* In2 Nb3 Rh4 V1 in Amm2, #38: HSE06 atomic volume 16 A^3/atom
* Rh1 V1 in Cmmm, #65: PBEsol atomic volume 13 A^3/atom; vs experimental value: Rh1 V1 (P4/mmm): volume = 13.58 Å³/atom (diffraction)
* Ga4 Mn3 in R-3m, #166: PBEsol atomic volume 14 A^3/atom
* V2 W7 in P-3m1, #164: PET-MAD-S 1.6 (machine-learned potential) atomic volume 15 A^3/atom
* ordered Sr0.5Ca0.5Mg3 in P4/mmm, #123: PET-OMat-S (machine-learned potential) atomic volume 27 A^3/atom
* Mg5 Sn2 in Ibam, #72: PET-OMat-S (machine-learned potential) atomic volume 24 A^3/atom
* CoPt3Ni4 in C2: r2SCAN atomic volume 13 A^3/atom
* Al1 As4 Ga1 Mg1 Sn1 in I-4, #82: PBEsol atomic volume 25 A^3/atom
* MoCl3Br in Immm: r²SCAN+rVV10 atomic volume 24 A^3/atom
* Cs1 K1 Te1 in P4/nmm, #129: HSE06 atomic volume 48 A^3/atom
* Ga1 Ru4 Si1 V2 in P4_2/mmc, #131: MACE-MPA-0 (machine-learned potential) atomic volume 13 A^3/atom
* Zr6SiSb2 in P-62m: r2SCAN atomic volume 22 A^3/atom
* C3 Si1 Ta3 Ti1 in Cm, #8: r2SCAN atomic volume 14 A^3/atom
* AgAl2In3Se8 in P-4: PBEsol atomic volume 26 A^3/atom
* Cu2 In1 Sn1 in Pmmn, #59: PET-MAD-S 1.6 (machine-learned potential) atomic volume 19 A^3/atom
* ordered In0.6Al0.3Ga0.1P0.2As0.8 in C2, #5: HSE06 atomic volume 25 A^3/atom
* AgNbSe3 in Cmcm: PET-OMAD-S (machine-learned potential) atomic volume 21 A^3/atom
* Cd2 Mg3 Se3 Te3 Zn1 in Cm, #8: r2SCAN atomic volume 30 A^3/atom
* Ba8Rh2AsP in P-1: PET-OMat-S (machine-learned potential) atomic volume 48 A^3/atom
* Ni1 Pd2 Te6 in C2/m, #12: PBEsol atomic volume 25 A^3/atom
* ordered Ga0.25Al0.75P0.75Sb0.25 in Cm, #8: GFN1-xTB (tight binding) atomic volume 22 A^3/atom
* S1 Sb1 Te1 in P-1, #2: PBEsol atomic volume 28 A^3/atom
* La1 Te4 Tl5 in C2/m, #12: r2SCAN atomic volume 38 A^3/atom
* ordered Mg0.2Hg0.8S0.4Se0.6 in Imm2, #44: PBEsol (remark: doubtful: it relaxed to a cell whose proportions differ from the given one's by over 8%) atomic volume 27 A^3/atom